Calculated properties

rigid-ion Morse (force field) run on TiSi2GeO8 (P-1), at 12 GPa finished: volume = 8.8 Å³/atom
rVV10 run on GeBiSbS4 (R3m) finished: volume = 24.9 Å³/atom
PET-OMat-S (machine-learned potential) run on Sr2CrMoO6 (Fm-3m) finished: volume = 12.6 Å³/atom
DFT (PBEsol) run on MoMn2Si (Fm-3m) finished: volume = 11.7 Å³/atom
DFT (PBEsol) run on ordered GaP0.5As0.5 (P3m1) finished: volume = 21.3 Å³/atom
r2SCAN meta-GGA run on KI (Pm-3m) finished: volume = 39.6 Å³/atom [expt.: KI (Fm-3m): volume 44.09 Å³/atom (diffraction)]
rev-vdW-DF2 run on ScGe2SbSe5 (P3m1) finished: volume = 24.1 Å³/atom
r2SCAN meta-GGA run on monoclinic NiWO4, spins alternating (100) planes finished: volume = 10.6 Å³/atom [expt.: NiWO4 (P2/c): volume 10.65 Å³/atom (diffraction)]
DFT (PBEsol) run on TiNbO4 (Cmmm) finished: volume = 11.0 Å³/atom
DFT (PBE) run on Ag (Fm-3m) finished: volume = 17.9 Å³/atom [expt.: volume 17.05 Å³/atom (293 K, diffraction)]
r2SCAN meta-GGA run on Cs2PbGeCl6 (Fm-3m) finished: volume = 32.7 Å³/atom
DFT-LDA run on YLiS2O8 (Amm2), at 10 GPa finished: volume = 10.2 Å³/atom
DFT (PBEsol) run on In4GaAlN6 (P3m1) finished: volume = 13.9 Å³/atom
PBE+D3(BJ) run on zinc-blende InSb (F-43m), -1% uniaxial strain along [001] finished: volume = 35.0 Å³/atom [expt.: unstrained InSb (F-43m): volume 34.12 Å³/atom (diffraction)]
PET-OMat-S (machine-learned potential) run on cubic perovskite SrCoO3 (Pm-3m), -1.6% biaxial strain in the (001) plane finished: volume = 11.4 Å³/atom [expt.: unstrained SrCoO3 (Pm-3m): volume 11.23 Å³/atom (diffraction)]
PET-MAD-S 1.6 (machine-learned potential) run on LiCu3In2 (P-3m1) finished: volume = 18.0 Å³/atom
DFT-LDA run on ordered SnS1.25Se0.75 (P3m1), +1% biaxial strain in the (0001) plane finished: volume = 23.0 Å³/atom
DFT (PBE) run on PdCoSe2 (R-3m), +2.4% biaxial strain in the (0001) plane finished: volume = 19.3 Å³/atom
r2SCAN+D3(BJ) run on gamma-Si3N4 (Fd-3m) finished: volume = 8.2 Å³/atom [expt.: Si3N4 (P63/m): volume 10.40 Å³/atom (295 K, diffraction)]
DFT-LDA run on BAlAsSb (P3m1) finished: volume = 19.9 Å³/atom
PET-OMAD-S (machine-learned potential) run on Na2LiTlF6 (Fm-3m) finished: volume = 13.9 Å³/atom
PET-OMAD-S (machine-learned potential) run on CdZnO2 (P3m1), +1.2% biaxial strain in the (0001) plane finished: volume = 14.0 Å³/atom
rev-vdW-DF2 run on ZnCd2SnO5 (P3m1) finished: volume = 13.0 Å³/atom
DFT (PBE) run on Mo2Ru3Co (Cm), +2.4% uniaxial strain along [010] finished: volume = 14.0 Å³/atom